Calculated properties

HfTi3Se8 [Cm]; SevenNet-l3i5 (machine-learned potential) (remark: without LO-TO splitting); highest Γ-point phonon frequency 305 1/cm
HS [P4$_{1}$2$_{1}$2]; SevenNet-l3i5+D3(BJ) (machine-learned potential); C$_{44}$ 8.18 GPa; Voigt-Reuss-Hill Poisson ratio ν$_{VRH}$ 0.281
SnSiO4 [Cmmm], +1.5% shear strain between [010] and [100]; PBE; computed E$_{g}$ (direct) 2.174 eV
Ag$_{2}$CoCu [Pmm2], +3% biaxial strain in the (001) plane; PBEsol; lattice parameter along the a axis 2.741 Å; unit cell dimension b 4.569 Å; unit cell dimension c 4.586 Å; density 9.780 g/cm³; mean nearest-neighbour distance 2.616 Å; minimum first-shell distance around Co 2.621 Å
ordered In$_{0.75}$Ga$_{0.25}$S [Pm]; r2SCAN+D3(BJ); ⟨d$_{NN}$⟩ (S site, 3-fold coordination) 2.474 Å
Hf$_{3}$N$_{4}$ (hafnium(IV) nitride) [I$\bar{4}$3d]; r²SCAN; computed E$_{g}$ (direct) 2.316 eV; vs expt.: Hf3N4 (cubic (c-Hf3N4), I-43d): band gap = 1.8 eV
Co$_{2}$FeMn [Cmm2]; PET-OMat-S (machine-learned potential); incompressibility 130 GPa
CNZr$_{2}$ [P4/mmm]; r²SCAN; min. optical phonon freq. at Γ (imag. as negative) 212.8 1/cm
FePd [Pm$\bar{3}$m]; LDA; V/N 13.0 Å³ per atom
Cu3Au-type Ir$_{3}$Ta; MS2; V/N 14.6 Å³ per atom; vs expt.: volume = 14.70 Å³/atom (diffraction)
Hf$_{2}$N$_{5}$W$_{2}$ [C2/m]; LDA; ΔH$_{f}$ -1.39 eV/atom
C$_{3}$Ta$_{2}$W [C2/m], at 15 GPa; LDA; electronic DOS in a window of about ±0.4 eV centered on the Fermi energy 0.347 states/eV per atom
21R-silicon carbide; rev-vdW-DF2; V/N 10.4 Å³ per atom; vs expt.: SiC (P3m1): volume = 10.34 Å³/atom (diffraction)
Br$_{2}$HfN$_{2}$Zr, two-dimensional (2D) nanosheet; LDA; computed energy band gap 1.75 eV
FeMnNi$_{2}$ [Pmmm]; RPBE; magnetic moment per atom 1.88 Bohr magnetons per atom
Sr4ZrTi3O12 [Pmmm], at 2 GPa; r²SCAN; lattice parameter along the a axis 3.979 Å; unit cell dimension b 5.589 Å; unit cell dimension c 11.18 Å; density 5.191 g/cm³; mean nearest-neighbour distance 2.105 Å
CoNi$_{6}$Pt [P4/mmm]; EAM (force field); incompressibility 195 GPa
YGa2AlN4 [I-4m2], on the lattice of YSc2AlN4; r²SCAN (remark: doubtful); electronic DOS in a window of about ±0.2 eV centered on the Fermi energy 0.019 states/eV per atom
ordered Hf$_{0.75}$Zr$_{0.25}$O$_{2}$ [P$\bar{4}$2m], -3.6% biaxial strain in the (001) plane; HSE06@PBE; computed energy band gap 6.31 eV
CuPd$_{3}$ [I4/mmm]; EAM (force field); incompressibility 179 GPa
Ca$_{3}$Pb [Pm$\bar{3}$m]; PBEsol; V/N 31.1 Å³ per atom
IrO$_{2}$S$_{2}$Sr$_{2}$ [I4/mmm]; PBE; V/N 18.1 Å³ per atom
CuNi [Cmmm], at 9 GPa; WC; V/N 10.5 Å³ per atom
Sc4InN5 [C2/m]; r²SCAN; electron band mass 0.42 m0
ordered PdGe$_{0.5}$Si$_{0.5}$ [Pmn2$_{1}$], +3% uniaxial strain along [010]; WC; electronic DOS in a window of about ±0.2 eV centered on the Fermi energy 0.253 states/eV per atom
As$_{3}$Ga$_{2}$In [P6$_{3}$mc]; PBE; ΔH$_{f}$ -0.28 eV/atom
wurtzite Si$_{0.5}$Ge$_{0.5}$; r²SCAN; computed E$_{g}$ (direct) 0.790 eV
AlInO3 [R3c]; MACE-MPA-0 (machine-learned potential); C$_{44}$ 84.40 GPa
PdSn [Pnma], +2% biaxial strain in the (100) plane; LDA+SOC; electronic DOS in a window of about ±0.2 eV centered on the Fermi energy 0.291 states/eV per atom
ordered Cd$_{0.25}$Zn$_{0.75}$Te [Cm], -2.25% biaxial strain in the (001) plane; RPBE; hole effective mass (harmonic mean over directions) 0.195 m0; total energy per atom referenced to zero strain 6.732 meV atom⁻¹; average in-plane normal stress (+ tensile, − compressive) -1.467 GPa
Nb$_{3}$Ti [P2/m]; PBEsol; density 7.890 g/cm³; mean nearest-neighbour distance 2.795 Å; lattice parameter along the a axis 2.809 Å; unit cell dimension b 4.569 Å; unit cell dimension c 5.431 Å; conventional unit-cell parameter β 99.56 deg
double perovskite Cs2NaScCl6 [Fm-3m]; PBEsol; G$_{H}$ 12.92 GPa; Young's modulus (Voigt–Reuss–Hill average) 32.60 GPa; C$_{11}$ 45.14 GPa; C$_{12}$ 11.67 GPa; C$_{44}$ 10.85 GPa